Calculated properties

monoclinic Zn4S2SeTe (#6) / HSE06@PBE / computed bandgap energy 1.57 eV
monoclinic Na3YIn2S6 (#12) / DFT-LDA / computed bandgap energy 1.93 eV
Ga4SeS3 (Cm), sheet, 3 layers / PBEsol+D3(BJ) / computed bandgap energy 1.70 eV
hexagonal zirconium(IV) selenide (#194), two-dimensional (2D) nanosheet, 3 layers / DFT-LDA (remark: doubtful: the gap is so narrow that the bands may be crossed or inverted) / computed bandgap energy 0.09 eV; vs lab value: ZrSe2 (P-3m1): band gap = 1.1 eV (film, doped, 1 layer, 300 K, ARPES)
orthorhombic WReB (#69) / DFT (PBE) / computed bandgap energy 0.00 eV
(11-20) trigonal Zn3SSeTe surface (#156), 4.1 Å film / PBE0@PBE / computed bandgap energy 4.20 eV
In3GaSe3S, two-dimensional (2D) nanosheet / HSE06 hybrid DFT / computed bandgap energy 2.64 eV
rhombohedral CuGaSTe (#160) / HSE06 hybrid DFT (remark: doubtful: the step to a band edge, which was taken from another method's bands, may not hold here) / computed bandgap energy 0.94 eV
ZrTiSi2 (P21/m), (010) surface, 7.4 Å film / BLYP / computed bandgap energy 0.00 eV
(100) orthorhombic TaW2 surface (#69), 8.0 Å film / DFT (PBE) / computed bandgap energy 0.00 eV
Si2GeO6 (C222) / HSE06@PBE / computed bandgap energy 6.38 eV
(010) monoclinic ordered Sn0.5Ge0.5O2 surface (#14), 7.4 Å film / DFT (PBEsol) / computed bandgap energy 1.07 eV
corundum-type In2O3 (R-3c), (0001) surface, 7.4 Å film / HSE06@PBE / computed bandgap energy 2.84 eV; vs lab value: bulk In2O3 (corundum (α), R-3c): optical gap = 3.7 eV
(001) rutile hafnium(IV) oxide surface, 6.4 Å film / HSE06@PBE / computed bandgap energy 5.84 eV; vs lab value: bulk HfO2 (amorphous): band gap = 5.7 eV (electron energy loss spectroscopy)
(010) orthorhombic TaW surface (#65), 11.4 Å film / DFT (PBE) / computed bandgap energy 0.00 eV
CdCl2-type cobaltous chloride / HSE03 / computed bandgap energy 3.88 eV; vs lab value: optical gap = 3.35 eV (single crystal, charge-transfer absorption edge)
monoclinic ordered GeS0.5Te0.5 (#8) / HSE06@PBE / computed bandgap energy 0.76 eV
zincblende germanium carbide (#216) / HSE06@PBE / computed bandgap energy 2.41 eV
orthorhombic diantimony triselenide (#62), two-dimensional (2D) nanosheet, 3 layers / HSE06@PBE / computed bandgap energy 1.23 eV; vs lab value: bulk Sb2Se3 (orthorhombic, Pnma): band gap = 1.2 eV (0 K, approximate)
tetragonal aurous bromide (#138), two-dimensional (2D) nanosheet, 3 layers / revTPSS / computed bandgap energy 1.75 eV
cubic diamond (carbon) / PBE0@PBE / computed bandgap energy 5.88 eV; vs lab value: band gap = 5.45 eV (diamond)
wurtzite HgSe (P63mc) / HSE06 hybrid DFT / computed bandgap energy 0.00 eV; vs lab value: HgSe (F-43m): band gap = 0.0 eV (zero-gap material)
Zr2TiSi3O12 (P2) / DFT-LDA / computed bandgap energy 4.18 eV
AlCu, slab model of the (001) surface, about 13 Å thick (on the ordered crystal's own axes), with Ag for the outermost Cu / r2SCAN meta-GGA / computed bandgap energy 0.00 eV
(111) antifluorite dirubidium sulfide surface (#225), 4.5 Å film / HSE06@PBE / computed bandgap energy 2.47 eV
MgCdZn2SeS3 (Cm) / PBE0 / computed bandgap energy 3.55 eV
CsCrCl3 (C2/m), (100) surface, 12.4 Å film / DFT (PBEsol) (remark: not the ground state) / computed bandgap energy 0.21 eV
Bi2S3 (R-3m), sheet, 1 layer / HSE06@PBE / computed bandgap energy 1.73 eV; vs lab value: bulk Bi2S3 (Pnma): band gap = 1.3 eV (direct)
(110) tetragonal tantalum tetratelluride surface (#124), 18.4 Å film / HSEsol / computed bandgap energy 0.00 eV; vs lab value: bulk TaTe4 (P4/mcc): band gap = 0 eV (metallic, no gap)
(001) rocksalt tantalum(IV) carbide surface (#225), 8.9 Å film / revPBE / computed bandgap energy 0.00 eV
orthorhombic yttrium sesquioxide (#60) / DFT-LDA / computed bandgap energy 4.19 eV; vs lab value: Y2O3 (cubic, Ia-3): band gap = 5.6 eV
copper monoxide, two-dimensional (2D) nanosheet / HSE06 hybrid DFT / computed bandgap energy 0.00 eV